| compound | space group | system | method | remark | result | observed |
|---|---|---|---|---|---|---|
| ordered NiP₀.₅As₀.₅ | C2/m, #12 | neutral As vacancy (V_As), 32-atom supercell | WC | - | density of states within about 0.4 eV of the Fermi energy 0.510 states/eV per atom | - |
| ZrHf₅N₆ | C2/m, #12 | - | WC | doubtful: it includes the strain energy of another functional's geometry | formation enthalpy -1.89 eV/atom | - |
| CrB-type CaSi | Cmcm | (001) surface, 11.7 Å film | revPBE | - | work function φ 3.21 eV | - |
| Al₁₂MoWTaZr | Pmm2, #25 | - | MACE-MPA-0 (machine-learned potential) | - | average volume per atom 15.4 Å3/atom | - |
| trigonal Te | P3₂21, #154 | (0001)-oriented surface, slab thickness = 7.9 Å | DFT (PBE) | doubtful: it includes the strain energy of another functional's geometry | specific surface energy 0.61 J/m^2 | - |
| CdPbO2 | P21/m | - | HSE06@PBE | - | calculated minimum vertical band gap 1.809 eV | - |
| Sb4S3Te3 | Cm | neutral H interstitial, 30-atom cell, from the pure elements | PET-OMAD-S+D3(BJ) (machine-learned potential) | - | energy of formation 0.83 eV | - |
| beta-SrSi₂ | I4₁/amd, #141 | (100)-oriented surface, slab thickness = 8.8 Å | rev-vdW-DF2 | doubtful: it includes the strain energy of another functional's geometry | specific surface energy 0.97 J/m^2 | - |
| tetragonal MoO₂ | - | (100)-oriented surface, slab thickness = 9.3 Å | DFT-LDA | - | total magnetic moment per atom 0.06 μB per atom | - |
| SnCuO₂ | P4mm, #99 | atomically thin sheet, thickness 1 layer | DFT-LDA | doubtful | cleavage energy Ecl 0.46 J/m^2 | - |
| ordered CsCd₀.₅Hg₀.₅Br₃ | Fm3̄m, #225 | - | r2SCAN meta-GGA | - | average volume per atom 34.7 Å3/atom | - |
| CaF₂ | Fm3̄m, #225 | (111)-oriented surface, slab thickness = 6.2 Å | HSE06 hybrid DFT | - | calculated minimum vertical band gap 8.668 eV | bulk CaF2 (Fm-3m): smallest direct gap = 12.1 eV (far-UV reflectance) |
| Sn₂AuPd | - | slab cut parallel to the (101̄0) plane, approx. thickness 15 Å, Bi instead of the outermost Sn | DFT (PBE) | doubtful | density of states within about 0.2 eV of the Fermi energy 0.511 states/eV per atom | - |
| nevskite (BiSe) | P3̄m1, #164 | neutral Se on the Bi site (Se_Bi) (site 3 of 3), supercell of 36 atoms, under bismuth-rich conditions | SCAN | doubtful: it includes the strain energy of another functional's geometry | energy of formation 2.10 eV | - |
| AlRu₂Ta | P4/mmm, #123 | - | PET-OMAD-S (machine-learned potential) | - | modulus of rigidity (Hill average) 125.9 GPa; aggregate Young's modulus Y (VRH) 319.9 GPa; single-crystal elastic constant C11 406.7 GPa; single-crystal elastic constant C12 156.2 GPa; single-crystal elastic constant C13 139.9 GPa; single-crystal elastic constant C33 407.5 GPa | - |
| VCrO₃ | R3c, #161 | - | r2SCAN+rVV10 | not the ground state | formation enthalpy -2.57 eV/atom | - |